First-principles data

Crystal	Symmetry	System	Functional	Remark	EA [eV]	observed
HfO6Sr2Zr	#87	(100) face, 11.5 Å film	DFT (LDA)	-	2.22	-
sphalerite-type cadmium selenide	-	(110) face, 4.3 Å film	DFT-PBEsol	-	3.84	CdSe (P63mc): electron affinity 4.95 eV (approximate value)
ScInN2	C2/m	(010) surface, 6.4 Å film	DFT (LDA)	-	4.34	-
sinoite (disilicon dinitride oxide)	-	(110) face, 4.7 Å film	DFT-PBE	-	3.47	-
wurtzite gallium arsenide	#186	(11-20) face, 12.0 Å film	HSE06@PBE	-	3.63	GaAs (F-43m): electron affinity 4.07 eV (300 K)
ordered Hf0.5Zr0.5O2	#4	(001) face, 10.5 Å film	DFT-HSE06	-	1.42	-
STeW	#12	sheet, 1 layer	rev-vdW-DF2	-	3.67	-
alpha-beryllium oxide	-	(11-20) face, 5.4 Å film	PW91	-	1.54	BeO (P63mc): electron affinity 1.5 eV
β-silicon carbide	-	(110) face, 6.2 Å film, hydrogen-capped	DFT-HSE06	-	2.36	-
tetragonal silver gallium sulfide	-	(110) face, 7.9 Å film	DFT (LDA)	-	4.47	-
SnS (tin monosulfide)	#62	(010) face, 4.0 Å film	PBE0@PBE	-	3.40	SnS (Pnma): electron affinity 3.65 eV (single crystal, 300 K, XPS and IPES)
As2GaLiNa2	#64	(110) face, 9.2 Å film	DFT (LDA)	-	3.48	-
h-BN-type magnesium oxide	-	(10-10) face, 18.3 Å film	DFT-PBE	-	2.16	MgO (rocksalt, Fm-3m): electron affinity 0.85 eV (300 K)
AgCl	-	(001) film, about 11 Å thick, with Cu for the outermost Ag	DFT (LDA)	-	5.27	-
BrFN2Ti2	-	sheet	DFT (LDA)	doubtful	6.29	-
AsGa5N2P2	#160	(11-20) face, 7.2 Å film	DFT-PBE	-	4.14	-
rock-salt CaSe	Fm-3m	(001) surface, 8.8 Å film	DFT-PBEsol	-	2.65	CaSe (Fm-3m): electron affinity 2.32 eV (temperature dependence of conductivity and thermionic emission)
In3Al2P5	R3m	(11-20) surface, 4.1 Å film	DFT-PBE	-	3.64	-
IPZn2	#160	(11-20) face, 4.0 Å film	DFT-PBE	-	3.18	-
Sb2Te3 (antimony telluride)	#166	sheet, 3 layers	r2SCAN+D4	-	4.25	-
Ge2Sc2Se5	P-3m1	sheet, 2 layers	DFT (LDA)	-	5.22	-
HgMnSeTe	#156	(11-20) face, 8.8 Å film	DFT-PBEsol	not the ground state	4.65	-
WS2 (tungsten disulfide)	#194	sheet, 1 layer	DFT-r2SCAN	-	3.85	WS2 (R3m): electron affinity 3.62 eV (film, 1 layer, inverse photoemission with UPS)
AgReO4 (silver perrhenate)	#88	(001) face, 11.3 Å film	HSE06@PBE	-	4.71	-
AlGaS3	#12	(100) face, 22.7 Å film	DFT-PBE	-	4.65	-
SSb2SeTe	-	neutral Se(Sb) defect (next to 3 S and 3 Se) in a sheet, 35-atom cell	DFT-PBE	doubtful	5.29	-
NbN (niobium nitride)	#109	(110) face, 17.5 Å film	HSE06@PBE	-	2.24	-
orthorhombic GeS	Pnma	sheet, 2 layers	DFT (LDA)	-	3.90	GeS (Pnma): electron affinity 4.11 eV (photoemission ionisation energy minus band gap)
CdHgZn3S5	R3m	(11-20) surface, 5.9 Å film	DFT-PBEsol	-	4.03	-
3R-MoS2	R3m	sheet, 1 layer	DFT (LDA)	-	4.40	MoS2 (P63/mmc): electron affinity 4 eV
AsB4N2P	#156	(11-20) face, 5.9 Å film	DFT-r2SCAN	doubtful: the cells may differ in a second way, such as a distortion that only some of them made, so their differences needn't come from the stated change	3.83	-
ordered PtSe0.25S1.75	-	sheet	DFT-PBE	doubtful	4.70	-